crystal, space group, functional, remark, result, lab value
TeO2(2 1 3) surface, "I-42d, No. 122", r2SCAN+rVV10, -, surface energy σ 0.5 J/m^2, -
Pt2Au2ZrO5, P-3m1, r2SCAN meta-GGA, -, heat of formation -1.2 eV/atom, -
Au2AgGa, "Pmmn, No. 59", r2SCAN meta-GGA, -, heat of formation -0.1 eV/atom, -
Ra2Sb2Te3, "R-3m, No. 166", HSE06 hybrid DFT, without spin-orbit coupling, computed band gap Eg 0.0 eV, -
BiMnF6, "C2/m, No. 12", r2SCAN+U+rVV10, the magnetic order is undecided, net magnetization 0.5 μ_B/atom, -
Zr(CN2)2, "Pnnm, No. 58", r2SCAN+rVV10, -, computed minimum direct band gap 2.33 eV, -
In4Sn3O12, "R3, No. 146", DD-r2SCANH with spin-orbit coupling, -, computed band gap Eg 3.4 eV, "In4Sn3O12 (alloy, R-3): optical gap 3.8 eV (film, UV absorption edge)"
Fe3MoO6, "R-3, No. 148", r2SCAN+U, -, density ρ 5.63 g/cm³, -
Li7Mn4Te8, "P3m1, No. 156", r2SCAN meta-GGA, the magnetic order is undecided, net magnetization 1.0 μ_B/atom, -
CaGe2, P-3m1, r2SCAN meta-GGA, -, heat of formation -0.5 eV/atom, -
Ba2ZnZrS5, "Pnma, No. 62", r2SCAN meta-GGA, -, density ρ 4.11 g/cm³; ΔE vs. competing phases 62 meV atom⁻¹; cohesive energy 4.78 eV/atom, -
TiW2O6, "P4_2/mnm, No. 136", r2SCAN+U+rVV10, -, net magnetization 0.0 μ_B/atom, -
BaCoInO4, C2/c, r2SCAN+U, -, heat of formation -2.0 eV/atom, -
V3CrGa2N2(10-10) surface, "P3m1, No. 156", r2SCAN meta-GGA, -, surface energy σ 1.6 J/m^2, -
YAu4P2F, "C2/m, No. 12", r2SCAN+rVV10, -, average volume per atom 20 A^3/atom, -
HgTe(0001) surface, "P-3m1, No. 164", r2SCAN+rVV10, -, workfunction 5.3 eV, HgTe (F-43m): work function 5.9 eV